First-principles data

| Formula | Symmetry | System | Theory | Remark | Atomic volume [Å^3/atom] | observed |
|---|---|---|---|---|---|---|
| fcc strontium | - | - | BLYP | doubtful: the pseudopotential, basis or grid may have caused an error | 50.6 | volume = 56.32 Å³/atom (diffraction) |
| TaTi2Mo3Al2 | C2 | - | N12 | - | 15.6 | - |
| CdZn2STe2 | No. 119 | +3% uniaxial strain along [001] | DFT (r2SCAN) | - | 27.5 | - |
| NiPtF6 | No. 148 | +1.5% biaxial strain in the (10-10) plane | DFT (r2SCAN) | - | 12.1 | unstrained NiPtF6 (R-3): volume = 12.00 Å³/atom (diffraction) |
| Au2InGaO4 | Pnnm | - | DFT (r2SCAN) | - | 13.3 | - |
| ScPdSn | No. 216 | - | DFT (r2SCAN) | - | 21.6 | - |
| Ba4GeP | No. 123 | - | HISS | - | 40.3 | - |
| Li3YSc2S3Te3 | No. 157 | +1.6% biaxial strain in the (10-10) plane | DFT (r2SCAN) | - | 25.4 | - |
| AlGaP2O8 | No. 5 | - | DFT (PBEsol) | - | 14.7 | - |
| ordered Mg0.5Hg0.5Se | No. 115 | +3.6% biaxial strain in the (001) plane | DFT (PBEsol) | - | 27.8 | - |
| La2CuSiAl6 | P4mm | - | WC | - | 19.5 | - |
| In5N2AsSb2 | No. 8 | - | PET-MAD-S 1.6 (machine-learned potential) | - | 24.4 | - |
| SrH2PbO2BrCl | No. 8 | +3% uniaxial strain along [100] | PET-OMat-S (machine-learned potential) | - | 19.9 | - |
| TiSnSe2Te2 | No. 12 | - | MS0 | - | 27.4 | - |
| ordered Co2Si0.75Ge0.25 | No. 221 | - | DFT (PBEsol) | - | 12.0 | - |
| Rb2NaAuO | No. 123 | - | vdW-DF3-opt2 | - | 28.2 | - |